Simulation summary

compound, space group, system, measured, functional, remark, result
CrWV3, "C2/m, #12", "(001) facet, t_film = 11.7 Å", -, DFT-HSE06, -, electronic DOS in a window of about ±0.2 eV centered on the Fermi energy 0.622 states/eV per atom
Cd2HgS2Se, Cmc21, "(100) surface, 6.3 Å film", -, vdW-DF3-opt2, -, EA 4.58 eV
GaAlZr6P, "P-6, #174", -, -, PET-OMat-S (machine-learned potential), -, average volume per atom 20.2 A^3/atom
Ag4SiO4, P42/n, "In substituting for Si, 1 in 4", -, r²SCAN+rVV10, -, substitution energy 5.83 eV
AlB2N3, "Pm, #6", "neutral vacancy on the aluminum sublattice (site 1 of 2), 48-atom host supercell", -, r²SCAN+D4, -, total spin magnetic moment of the cell 3.001 μ_B; largest atomic spin magnetic moment 0.598 μ_B
ordered MoS0.5SeTe0.5, "Cm, #8", "antimony dopant on a tellurium site (site 2 of 2), 1 out of 4", -, MACE-MPA-0+D3(BJ) (machine-learned potential), -, substitution energy 0.72 eV
Al4N3P, Pm, -, -, DFT-PBEsol, -, calculated maximum bandgap in the neighbourhood of the Fermi energy 0.462 eV; calculated E_LUMO − E_HOMO 0.462 eV
ordered Ge2Sb2S2.5Te2.5, "P1, #1", -, -, sX-LDA, "doubtful: the k-points may have missed a band edge, or a crossing of bands", calculated E_LUMO − E_HOMO 0.075 eV
Fe3Ga2, -, "(10-11) film, about 8 Å thick", -, DFT-HSE06, -, magnetic moment per atom 1.60 μ_B/atom
Mg5Pd6Sn, P2/m, "Li substituting for Pd (next to 7 Mg, 6 Pd and 1 Sn), 1 in 12", -, DFT-HSE06, -, electronic DOS in a window of about ±0.4 eV centered on the Fermi energy 0.305 states/eV per atom
In5Pt, "P21/m, #11", "(100) facet, t_film = 8.3 Å", -, PET-OMat-S (machine-learned potential), -, surface energy σ 0.43 J m⁻²
GaNb4Ge, "P4/mcc, #124", "(101) facet, t_film = 10.0 Å", -, DFT-PBEsol, -, surface energy σ 2.36 J m⁻²
Sn5InO3F3Br3, "P1, #1", large pair separation, -, DFT-HSE06, -, calculated maximum bandgap in the neighbourhood of the Fermi energy 2.270 eV; calculated E_LUMO − E_HOMO 2.270 eV
NiRh2Ge, "Fm-3m, #225", "(110) facet, t_film = 8.3 Å", -, DFT-r2SCAN, -, magnetic moment per atom 0.44 μ_B/atom
Ni3CoGe2Si2, "Amm2, #38", "aluminum dopant on a cobalt site, 1 out of 4", -, r²SCAN+rVV10, -, substitution energy 1.57 eV
Pb2SeTe, P4/nmm, "(110) surface, 9.4 Å film", "bulk PbSe0.5Te0.5 (alloy, Fm-3m): band gap 0.3 eV (300 K, optical gap)", HSE12, -, calculated Eg (direct) 1.304 eV
BaCaAl4O8, Pm, -, -, BLYP, doubtful, directionally averaged hole effective mass (harmonic mean) 2.768 m₀
KNaZnSe2, C2/c, -, -, DFT (LDA), -, directionally averaged hole effective mass (harmonic mean) 0.726 m₀
Cr2GaC, R-3m, "(11-20) surface, 4.3 Å film", -, DFT-PBEsol, -, mean distance to the closest neighbouring atom 2.070 Å; film thickness (nucleus to nucleus) 2.923 Å; shortest nearest-neighbor distance 1.872 Å
In5Ir, "I4/mcm, #140", "neutral boron interstitial, supercell of 24 atoms, under iridium-rich conditions", -, MACE-MPA-0 (machine-learned potential), -, defect formation energy 2.31 eV
Ga2Ca8Si, "C2/m, #12", "(100) facet, t_film = 8.5 Å", -, DFT-HSE06, -, calculated band gap Eg 0.00 eV
Al2FeLiO6, "C2/m, #12", "(010) facet, t_film = 4.2 Å", -, r²SCAN+rVV10, not the ground state, ionisation energy 6.35 eV
Sr2Ga3Al5, C222, "Ni substituting for Al (site 2 of 4), 1 in 15", -, DFT-HSE06, -, substitution energy -0.57 eV
Sc2Sr2O5, "C2/m, #12", -, -, HISS, -, calculated Eg (direct) 6.038 eV
YLa4Ca, "P4/mmm, #123", -, -, DFT-PBEsol, -, lowest optical phonon frequency at Γ (imaginary shown as negative) 37.45 cm-1
Al4SrO7, "C2/c, #15", "hafnium dopant on an aluminum site (site 2 of 2), 1 out of 8", -, MACE-MPA-0 (machine-learned potential), -, substitution energy 0.44 eV
CuLa4Mg, "P4/mmm, #123", -, -, PET-OMAD-S (machine-learned potential), doubtful: it relaxed to a cell whose proportions differ from the given one's by over 8%, C44 10.86 GPa; Voigt-Reuss-Hill Poisson ratio ν_VRH 0.358
ordered Y2Co2In0.5Ga0.5, "P4/m, #83", -, -, DFT-r2SCAN, doubtful: it relaxed to a cell whose proportions differ from the given one's by over 8%, bulk modulus B0 72 GPa
In2AlN2P, Imm2, -, -, mBEEF, -, electronic DOS in a window of about ±0.2 eV centered on the Fermi energy 0.128 states/eV per atom
Ga2CuMg6, "P-62m, #189", -, -, DFT-PBEsol, -, electronic DOS in a window of about ±0.4 eV centered on the Fermi energy 0.388 states/eV per atom
GaAl3In2Se6, "Cm, #8", -, -, rev-vdW-DF2, -, "directionally averaged hole effective mass (harmonic mean) 1.086 m₀; E_mix (ref. InGa2Se3 and InAl2Se3, both C2/m) -8.394 meV per atom"
LaCoNiAs2, -, "(100) film, about 8 Å thick, with Ce for the outermost La", -, DFT-PBEsol, -, calculated band gap Eg 0.00 eV